According to HISS, the (11-20) BaIrSbO6 surface (space group P312) (10.6 Å thin film) has a magnetic moment per atom of 0.1 Bohr magnetons per atom. According to r²SCAN, La2FeAlC (space group P4/mmm) has a magnetic moment per atom of 0.3 Bohr magnetons per atom. According to r²SCAN, the (100) Mn3Si surface (space group Pmmn) (10.2 Å thin film) has a magnetic moment per atom of 1.7 Bohr magnetons per atom. At the HISS level, the (100) SrCo2Ga2 surface (space group I4/mmm) (4.1 Å thin film) shows a magnetic moment per atom of 0.7 Bohr magnetons per atom. According to GGA-PBEsol, the (110) FeRh5Pt4 surface (space group P4/mmm) (7.7 Å thin film) (remark: not the ground state) has a magnetic moment per atom of 0.3 Bohr magnetons per atom. At the GGA-PBEsol level, the (11-20) Ru5Ni3 surface (space group P3m1) (5.3 Å thin film) shows a magnetic moment per atom of 0.2 Bohr magnetons per atom. At the r2SCAN+D3(BJ) level, VP2S6 (space group R3) shows a magnetic moment per atom of 0.1 Bohr magnetons per atom. At the r²SCAN level, the (100) surface of HfCoPt2 (space group I4/mmm) (3.9 Å film) (remark: doubtful) shows a magnetic moment per atom of 0.4 Bohr magnetons per atom. At the GGA-PBEsol level, Mg2Eu (space group P6_3/mmc) shows a magnetic moment per atom of 2.4 Bohr magnetons per atom. According to v2-sregTM, the (110) Pt3Ni2Au surface (space group P4/mmm) (3.9 Å thin film) has a magnetic moment per atom of 0.5 Bohr magnetons per atom. At the vdW-DF-cx level, the (010) surface of MnFe3Co2 (space group Cmmm) (11.9 Å film) shows a magnetic moment per atom of 2.2 Bohr magnetons per atom. According to r²SCAN, the (100) Mn2Ni4Zn3 surface (space group C2/m) (11.2 Å thin film) has a magnetic moment per atom of 1.0 Bohr magnetons per atom. According to vdW-DF2, the (10-11) surface of Pd2Ni3 (space group R-3m) (9.0 Å film) has a magnetic moment per atom of 0.5 Bohr magnetons per atom. According to HISS, the (100) MoMn2B4 surface (space group Immm) (6.0 Å thin film) has a magnetic moment per atom of 0.9 Bohr magnetons per atom. According to r²SCAN, a (110) slab of EuIn4 (ca. 9 Å thick, outermost indium exchanged for magnesium) has a magnetic moment per atom of 1.4 Bohr magnetons per atom. At the r²SCAN level, Fe2CoSi (space group I4/mmm) shows a magnetic moment per atom of 1.6 Bohr magnetons per atom. Measurements on Fe2CoSi (F-43m) find a saturation moment per atom of 1.3 μB (polycrystal, 1.8 K, SQUID magnetometry).